Computed values

Cs4BaSr3As4O12 in P1 by r2SCAN -> cell volume per atom 22.0 Å3/atom
Cu4In2Sn in Cmcm by r2SCAN -> cell volume per atom 17.0 Å3/atom
CsAu3In6 in R-3m by r2SCAN -> cell volume per atom 28.9 Å3/atom
Zn4Sn2SeS3Cl8 in P2/c by r2SCAN -> cell volume per atom 26.3 Å3/atom
LaIr2Be2 in I4/mmm by r2SCAN -> cell volume per atom 16.0 Å3/atom
Ca3ZrTi2Si3O15 in C2/c by PBE0 -> cell volume per atom 11.9 Å3/atom
ordered Mg0.25Cd0.5Zn0.25As in P21 by r2SCAN -> cell volume per atom 22.4 Å3/atom
Rb3C6F2 in R-3m by r2SCAN -> cell volume per atom 16.8 Å3/atom
TiW2Tc in F-43m by r2SCAN -> cell volume per atom 15.3 Å3/atom
PtGeS in P213 by r2SCAN -> cell volume per atom 17.2 Å3/atom
TlInAl2As4 in I-4 by r2SCAN+rVV10 -> cell volume per atom 25.6 Å3/atom
Ra2ZrSi2O8 in P-3 by r2SCAN -> cell volume per atom 17.6 Å3/atom
In3O2 in P-3m1 by r2SCAN -> cell volume per atom 18.3 Å3/atom
Tl2Hg4AlCl9 in P1 by HSEsol -> cell volume per atom 30.8 Å3/atom
CuCd2AlTe4 in I-42m by r2SCAN+rVV10 -> cell volume per atom 30.6 Å3/atom
WO3 in Aea2 by HSEsol -> cell volume per atom 13.7 Å3/atom [experiment: WO3 (P21/c): volume = 13.24 Å³/atom (diffraction)]